First-principles data

CrB-type NbB by optB86b-vdW => volume 11 Å³ per atom [experiment: volume 11.39 Å³/atom (diffraction)]
BaV6O11 (P6_3/mmc) by AM05 => bulk modulus 185 GPa
spinel Co3O4 by r2SCAN+U, at 300 K with vibrations => volume 10 Å³ per atom [experiment: volume 9.43 Å³/atom (296 K, diffraction)]
Cr (Im-3m) by r2SCAN+D3 => spin moment of Cr 2.41 μB [experiment: ordered moment 0.59 μB (bcc, for Cr, antiferromagnetic, bulk)]
γ-CuBr, r2SCAN-optimized structure by LAK => computed least direct gap 1.18 eV [experiment: band gap 2.98 eV (zincblende)]
KAg2PS4 (I-42m) by rev-vdW-DF2 => lattice constant a 6.630 Å, lattice constant c 8.147 Å [experiment: a = 6.647, c = 8.169 Å (diffraction)]
EuCd2P2 (P-3m1) by BLYP => formation energy -0.6 eV per atom
Heusler LiPd2Ge (Fm-3m) by PBE => formation energy -0.6 eV per atom
marokite (CaMn2O4) by rVV10 => formation energy -2.3 eV per atom
double perovskite Ba2MgWO6 (Fm-3m), on the r2SCAN structure by G0W0 and the Bethe-Salpeter equation, for the lowest exciton, which may be dark or indirect => computed optical gap 3.74 eV
tetragonal LaC2 by rVV10 => formation energy -0.2 eV per atom [experiment: formation enthalpy -17 kcal/mol (298 K)]
YAu2 (I4/mmm) by revPBE+D3 => volume 20 Å³ per atom
K2Mn(SO4)2·2H2O (P-1) by B3LYP (remark: in its own antiferromagnetic order) => net magnetic moment 0.0 μB per atom
Ni3B (Pnma) by LDA => lattice constant a 5.077 Å, lattice constant b 6.482 Å, lattice constant c 4.290 Å [experiment: a = 5.222, b = 6.617, c = 4.392 Å (polycrystal, 293 K, Guinier powder X-ray diffraction, on the paper's own axes)]
scheelite LiLuF4 by HSE06 => computed band gap 10.0 eV [experiment: band gap 10.4 eV (scheelite, single crystal)]
PbBi2S4 (Pnma) by optB88-vdW => computed least direct gap 1.15 eV
CoBr2 (P-3m1), r2SCAN+U+rVV10 relaxed structure by r2SCAN+U+rVV10 with independent particles and HSE06's gap, at 589 nm => refractive index 2.09, birefringence 0.0704
alpha-ZrSi (Pnma) by revPBE => formation energy -0.9 eV per atom [experiment: formation enthalpy -37 kcal/mol (FeB type, 298 K)]
B33 ZrNi (Cmcm) by optB88-vdW => volume 17 Å³ per atom [experiment: volume 16.65 Å³/atom (diffraction)]
α-KLuW2O8 by r2SCANh => computed band gap 4.9 eV
wurtzite CdSe (P63mc) by vdW-DF2 => isotropic shear modulus 12.4 GPa, isotropic Young's modulus 33.5 GPa, isotropic Poisson's ratio 0.351, elastic constant C11 55.1 GPa, elastic constant C12 31.4 GPa, elastic constant C13 25.4 GPa [experiment: shear modulus 15.3 GPa, Young's modulus 50 GPa, Poisson's ratio 0.37, C11 74.1 GPa (hexagonal, single crystal, 298 K), C12 45.16 GPa (hexagonal, single crystal, 298 K), C13 39.26 GPa (wurtzite, single crystal, 298 K, adiabatic)]
hexagonal close-packed Zn by PBEsol, harmonic, on the crystal relaxed again in that (remark: the same as without the splitting, since it has no polar mode) => highest phonon at Γ with LO-TO splitting 158 cm⁻¹
BaCuSF (P4/nmm) by r2SCAN0 => lattice constant a 4.105 Å, lattice constant c 9.025 Å [experiment: a = 4.123, c = 9.033 Å]
Rb2Cu2TiS4 (P42/mcm) by optB88-vdW => lattice constant a 5.604 Å, lattice constant c 13.164 Å [experiment: a = 5.605, c = 13.154 Å (153 K, diffraction)]
K4Ge(P2S6)2 (C2/c) by PBE => lattice constant a 12.738 Å, lattice constant b 8.148 Å, lattice constant c 23.767 Å, cell angle β 101.34 degrees
cubic Laves phase HfZn2 by optB86b-vdW => longitudinal speed of sound 4.35 km/s, transverse speed of sound 2.40 km/s, Debye temperature 315 K [experiment: Debye temperature 289 K (calorimetric, low-temperature thermal measurement)]
B2 TiOs (Pm-3m) by PET-OMat (a learned potential that was trained on PBE), at its own relaxed structure and not DFT's => formation energy -0.7 eV per atom
CsDyCdSe3 (Cmcm) by PBE+D3 => lattice constant a 4.226 Å, lattice constant b 15.869 Å, lattice constant c 11.015 Å [experiment: a = 4.242, b = 15.827, c = 11.083 Å (153 K, diffraction, on the paper's own axes)]
inverse Heusler Fe2CoGa by BLYP => lattice constant a 5.821 Å
GdRh2 (Fd-3m) by LDA => spin moment of Gd 6.95 μB
CoSn-type RhPb by B3LYP => volume 22 Å³ per atom [experiment: volume 20.61 Å³/atom (diffraction)]
chalcopyrite CuGaTe2, structure from r2SCAN with the rVV10 vdW correction by r2SCAN with spin-orbit coupling => computed least direct gap 0.61 eV [experiment: band gap 1.24 eV (chalcopyrite, direct)]